First-principles data

bcc iron(111) slab (Im$\bar{3}$m), slab thickness = 7.4 Å | DFT (PBEsol) | E$_{vac}$ − E$_F$: 3.95 eV; vs experimental value: work function 4.81 eV ((111) face)
delta′-Al$_3$Li(111) slab (Pm$\bar{3}$m), slab thickness = 14.0 Å | DFT (r2SCAN) | E$_{vac}$ − E$_F$: 3.91 eV
HfTiSi2, (100) film, about 7 Å thick (on the ordered crystal's own axes), with Ta for the outermost Ti | r2SCAN+rVV10 | E$_{vac}$ − E$_F$: 4.01 eV
GST124, substitutional Si on the Sb site (site 2 of 2) in a sheet, x_Si = 12.5% | optB88-vdW (remark: doubtful) | E$_{vac}$ − E$_F$: 4.71 eV
CdSiAs2 (R3m), (11-20) surface, 6.2 Å film | DFT (PBE) | E$_{vac}$ − E$_F$: 5.05 eV
NiAs-type SnCu (P63/mmc), (10-10) surface, 3.6 Å film | DFT (LDA) | E$_{vac}$ − E$_F$: 4.41 eV
MnP-type nickel monosilicide(100) slab, slab thickness = 7.8 Å | DFT (PBEsol) | E$_{vac}$ − E$_F$: 4.90 eV; vs experimental value: NiSi (Pnma): work function 4.84 eV
NiSi2 (Fm-3m), (111) surface, 18.7 Å film | DFT (PBEsol) | E$_{vac}$ − E$_F$: 4.57 eV; vs experimental value: NiSi2 (Fm-3m): work function 5.03 eV